Simulation summary

1. trigonal ordered ZnSe0.5Te0.5 [P3m1, no. 156]: Stillinger-Weber (force field) lowest optical phonon at the zone centre (negative if imaginary) 76.22 cm⁻¹
2. monoclinic ordered Ge2.5Si0.5N4 [Pm, no. 6]: HSEsol theoretical band gap 3.98 eV
3. hexagonal AlBNP [P-6m2, no. 187], -0.75% equibiaxial strain in (0001): PBE+D3(BJ) strain normal to the (0001) plane 0.192 %
4. trigonal Pb6S5Se [P-3m1, no. 164], +3% equibiaxial strain in (0001): DFT (r2SCAN) electron effective mass 0.18 m_e
5. orthorhombic silver difluoride, +2% equibiaxial strain in (001): r2SCAN+D3(BJ) longest distance from Ag to its first shell of neighbours 2.107 Å, strain normal to the (001) plane -2.584 %
6. monoclinic Au2SbAsO8 [C2, no. 5]: DFT (PBE) lattice constant a 8.233 Å, lattice constant b 6.885 Å, density 5.566 g/cm³, mean distance to the nearest neighbour 1.868 Å, β of the conventional cell 96.57 °
7. GaInAsN [Pmm2]: DFT (PBEsol) volume 18.6 Å³/atom
8. tetragonal RbCdScN2 [P-4m2, no. 115]: DFT (r2SCAN) theoretical smallest direct gap 1.639 eV
9. trigonal CdBeSeTe [P3m1, no. 156]: DFT (PBE) theoretical smallest direct gap 0.484 eV
10. tetragonal strontium hafnate [P4mm, no. 99]: DFT (PBEsol) volume 13.8 Å³/atom
11. rhombohedral ZrSi4C5 [R3m, no. 160]: DFT (PBE) density 3.761 g/cm³, mean distance to the nearest neighbour 1.926 Å, lattice constant a 3.184 Å, lattice constant c 39.77 Å, mean distance from the Zr site to its 4 nearest neighbours 2.130 Å
12. orthorhombic HfTi2SiO8 [Pmmm, no. 47], under 2.5 GPa pressure: B3LYP theoretical band gap 3.15 eV
13. monoclinic Sn2GeSe6 [C2/m, no. 12]: PBE+D3(BJ) volume 24.6 Å³/atom
14. orthorhombic TiRuO4 [Cmmm, no. 65], [001]–[010] shear strain: +3.6%: DFT (PBE) density of states within about 0.2 eV of the Fermi level 0.685 states/eV per atom
15. triclinic Ga8SnGeO16 [P-1, no. 2]: GFN1-xTB (tight binding) lowest optical phonon at the zone centre (negative if imaginary) 71.82 cm⁻¹
16. hexagonal AlBAs2 [P-62m, no. 189]: rev-vdW-DF2 density of states within about 0.4 eV of the Fermi level 0.127 states/eV per atom
17. orthorhombic ordered GaAs0.75Sb0.25 [Pmm2, no. 25]: DFT (r2SCAN) formation energy -0.38 eV/atom
18. tetragonal Al2NP [P-4m2, no. 115]: PET-MAD-S 1.6 (machine-learned potential) (remark: without LO-TO splitting) highest zone-center phonon 629 cm-1
19. orthorhombic Hf2MoN3 [Immm, no. 71], under 12 GPa pressure: DFT (r2SCAN) density of states within about 0.2 eV of the Fermi level 0.334 states/eV per atom
20. trigonal zinc silicon nitride [P3m1, no. 156]: vdW-DF-cx (remark: without LO-TO splitting) highest zone-center phonon 995 cm-1
21. rhombohedral In3GaAl4O12 [R3, no. 146], under 5 GPa pressure: MACE-MPA-0 (machine-learned potential) volume 10.0 Å³/atom
22. 2H-tungsten diselenide [P63/mmc, no. 194], -1% equibiaxial strain in (0001): PBE+D3(BJ) (remark: without LO-TO splitting) highest zone-center phonon 308 cm-1 [experiment: unstrained WSe2 (P63/mmc): highest zone-centre phonon = 310 cm⁻¹ (resonant Raman scattering)]
23. cubic dicopper trioxide [Pn-3m, no. 224], fixed Ag2O3 cell: DFT (LDA) density of states within about 0.2 eV of the Fermi level 1.042 states/eV per atom, largest spin moment on one atom 0.000 μB
24. monoclinic TaMo5 [P2/m, no. 10]: DFT (PBEsol) mean distance from the Ta site to its 8 nearest neighbours 2.748 Å
25. tetragonal ordered HgS0.5Te0.5 [P4/mmm, no. 123]: DFT (PBEsol) (remark: doubtful: it includes the strain energy of another functional's geometry) formation energy 0.02 eV/atom
26. tetragonal K4PtNiH4 [P4/mmm, no. 123], uniaxial strain ε = -1% along [110]: MACE-MPA-0+D3(BJ) (machine-learned potential) (remark: without LO-TO splitting) highest zone-center phonon 1959 cm-1
27. monoclinic manganese dibromide [C2/m, no. 12], +1.6% (001) biaxial strain, out-of-plane dimension fixed: rVV10 (remark: doubtful) hole mass (harmonic mean over directions) 1.458 m_e
28. cerussite (lead carbonate): DFT (PBEsol) lowest optical phonon at the zone centre (negative if imaginary) 28.85 cm⁻¹, mean electronic relative permittivity 4.201, long-wavelength refractive index (mean over directions) 2.050 [experiment: refractive index = 2.08 (cerussite, at 589 nm, single listed value)]
29. rutile TiO2 [P42/mnm]: Buckingham (force field) shear modulus (Hill average) 116.5 GPa, Young's modulus (Hill average) 300.3 GPa, energy relative to the C2/m structure -154.3 meV/atom, Poisson's ratio (Hill average) 0.289 [experiment: shear modulus = 109.48 GPa (rutile, single crystal, 298 K, Hill average from single-crystal constants, Brillouin scattering), Young's modulus = 283 GPa (rutile, ceramic), Poisson's ratio = 0.28 (rutile)]
30. trigonal manganese dichloride [P-3m1, no. 164], fixed TiCl2 cell: r2SCAN+rVV10 largest spin moment on one atom 4.372 μB
31. cubic LiMgAuSn [F-43m, no. 216]: DFT (PBEsol) formation energy -0.45 eV/atom
32. tetragonal Zn4SSe2Te [I-4, no. 82], uniaxial strain ε = +2.25% along [100]: Stillinger-Weber (force field) volume 23.7 Å³/atom